With HSE06, we obtain for La₃Au₃Bi₄ (I4̄3d) a calculated energy gap of 0.77 eV.

Calculations on Mg₄ZnSe₅ (Cmc2₁) with G0W0 with spin-orbit coupling yield a calculated energy gap of 4.02 eV.

With HSE06+D3, we obtain for Ag2ZnSiTe4 (I-4) a calculated energy gap of 1.73 eV.

With PBEsol, we obtain for Sr(SCN)2 (C2/c) a calculated energy gap of 3.69 eV.

With HSE06, we obtain for SrAl2O4 (P21) a calculated energy gap of 6.02 eV. Experimentally, it has a band gap of 6.5 eV.

Calculations on Rb₂SnO₂ (P2₁2₁2₁) with HSE06+D3 yield a calculated energy gap of 3.10 eV.

With HSE06+D3, we obtain for Cu2BeSnTe4 (I-4) a calculated energy gap of 0.91 eV.

With HSE06, we obtain for MgV2O5 (Cmcm) a calculated energy gap of 3.82 eV.

With r²SCAN, we obtain for CrSb₂S₄Br (C2/m) a calculated energy gap of 1.28 eV.

Calculations on Sc₂SeS₂ (P3̄m1) with HSE06+D3 yield a calculated energy gap of 1.84 eV.

Calculations on Ca₅Cr₂N₇ (P1̄) with r²SCAN yield a calculated energy gap of 1.12 eV.

With G₀W₀@HSE06 with spin-orbit coupling, we obtain for MgHg₃Se₄ (P4̄3m) (start: HSE06) a calculated energy gap of 0.92 eV.